First-principles data

r²SCAN predicts that intermetallic KMgBi [#129] (temperature: 300) has a highest principal lattice thermal conductivity (LTC) at 300 K from an r2SCAN phonon BTE calculation of 3.72 W m⁻¹ K⁻¹, a direction-averaged phonon thermal conductivity of the isotopically pure crystal at 300 K from the Boltzmann transport equation with r2SCAN of 2.86 W m⁻¹ K⁻¹, a fractional four-phonon contribution to the inverse lifetime of heat-carrying phonons at 300 K from Boltzmann transport theory at the r2SCAN level of 9.0 %, a phonon MFP at 50% of cumulative κL at 300 K from the Boltzmann transport equation with r2SCAN of 32.4 nm, a lattice thermal conductivity along the a axis at 300 K from the Boltzmann transport equation with r2SCAN of 3.72 W m⁻¹ K⁻¹ and a r2SCAN lattice thermal conductivity κL in the b direction at 300 K from the phonon Boltzmann equation of 3.72 W m⁻¹ K⁻¹. When KMgBi (P4/nmm) is measured, the thermal conductivity is 3.4 W/(m K) (single crystal, in the basal plane, 300 K, steady-state heater and sink).
r2SCAN+rVV10 predicts that sodium tantalum telluride (NaTaTe2) [#194] (temperature: 300) has a highest principal lattice thermal conductivity (LTC) at 300 K from an r2SCAN phonon BTE calculation of 4.48 W m⁻¹ K⁻¹, a direction-averaged phonon thermal conductivity of the isotopically pure crystal at 300 K from the Boltzmann transport equation with r2SCAN of 3.74 W m⁻¹ K⁻¹, a fractional four-phonon contribution to the inverse lifetime of heat-carrying phonons at 300 K from Boltzmann transport theory at the r2SCAN level of 7.0 %, a phonon MFP at 50% of cumulative κL at 300 K from the Boltzmann transport equation with r2SCAN of 19.2 nm, a lattice thermal conductivity along the a axis at 300 K from the Boltzmann transport equation with r2SCAN of 4.48 W m⁻¹ K⁻¹ and a r2SCAN lattice thermal conductivity κL in the b direction at 300 K from the phonon Boltzmann equation of 4.48 W m⁻¹ K⁻¹.
r²SCAN gives bismuth(III) oxide [#60] (temperature: 300) a highest principal lattice thermal conductivity (LTC) at 300 K from an r2SCAN phonon BTE calculation of 3.26 W m⁻¹ K⁻¹, a direction-averaged phonon thermal conductivity of the isotopically pure crystal at 300 K from the Boltzmann transport equation with r2SCAN of 2.55 W m⁻¹ K⁻¹, a fractional four-phonon contribution to the inverse lifetime of heat-carrying phonons at 300 K from Boltzmann transport theory at the r2SCAN level of 7.4 %, a phonon MFP at 50% of cumulative κL at 300 K from the Boltzmann transport equation with r2SCAN of 22.3 nm, a lattice thermal conductivity along the a axis at 300 K from the Boltzmann transport equation with r2SCAN of 3.26 W m⁻¹ K⁻¹ and a r2SCAN lattice thermal conductivity κL in the b direction at 300 K from the phonon Boltzmann equation of 1.40 W m⁻¹ K⁻¹.